Simulation summary

Compound  Symmetry  System  Functional  Remark  Result  experimental value
indium nitride  -  -  PBEsol  -  Voigt–Reuss–Hill shear modulus 53.91 GPa; E$_{VRH}$ 143.1 GPa; stiffness matrix element C11 216.8 GPa; stiffness matrix element C12 109.5 GPa; stiffness matrix element C13 90.46 GPa; stiffness matrix element C33 225.3 GPa  C12 104 GPa (wurtzite, 300 K); InN (P63mc): C11 225 GPa (film, grazing-incidence inelastic x-ray scattering), C13 108 GPa (film, grazing-incidence inelastic x-ray scattering), C33 265 GPa (film, grazing-incidence inelastic x-ray scattering)
copper antimony diselenide  R$\bar{3}$m, No. 166  -  PBEsol  without LO-TO splitting  maximum zone-center phonon frequency (no LO-TO splitting) 168 1/cm  CuSbSe2 (Pnma): highest zone-centre phonon 223.1 cm⁻¹ (film, far-infrared FTIR)
YCo5  P6/mmm  -  PBEsol  -  cell volume per atom 13.2 Å3/atom  volume 13.88 Å³/atom (diffraction)
rock-salt HfC  Fm-3m  +1% biaxial strain in the (110) plane  PET-MAD-S 1.6 (machine-learned potential)  -  elastic strain energy 3.798 meV/atom; average in-plane normal stress (+ tensile, − compressive) 4.833 GPa  -
Gd$_{2}$Au$_{2}$GaBi  P$\bar{6}$m2, No. 187  -  PBEsol  -  density of states at the Fermi level 0.643 states/eV per atom; spin polarisation in the vicinity of the Fermi level -17.75 %; maximum atom-resolved spin moment 7.023 μ_B  -
FeCoSi$_{4}$  R$\bar{3}$m, No. 166  +1.2% uniaxial strain along [1-100]  PBE  -  density of states within about 0.2 eV of the Fermi energy 0.589 states/eV per atom  -
Pd$_{2}$Au$_{3}$Cu$_{2}$Si$_{3}$  P2/m, No. 10  -  PBEsol  doubtful  density of states within about 0.2 eV of the Fermi energy 0.303 states/eV per atom  -
Cd$_{4}$S$_{3}$Se  R3m, No. 160  +2% biaxial strain in the (0001) plane  PET-OMat-S+D3(BJ) (machine-learned potential)  -  cell volume per atom 26.6 Å3/atom  -
Th2InH4  I4/mcm  on the lattice of Th2AlH4  PBEsol  -  stiffness matrix element C33 236.6 GPa; stiffness matrix element C44 72.53 GPa; Voigt-Reuss-Hill Poisson ratio ν$_{VRH}$ 0.255; longitudinal wave velocity of the polycrystalline aggregate 4.558 km/s; speed of sound (shear waves, polycrystal) 2.614 km/s; θ$_{D}$ from the mean sound velocity 366.3 K  -
KH2PO3Te  Cm  +1.2% uniaxial strain along [010]  SCAN  -  CBM effective mass 0.65 m₀  -
InBNP  P3m1, No. 156  -  PBE+SOC  -  cell volume per atom 14.1 Å3/atom  -
Li$_{3}$In  Fm$\bar{3}$m, No. 225  -  r2SCAN+D3(BJ)  -  cell volume per atom 17.7 Å3/atom  -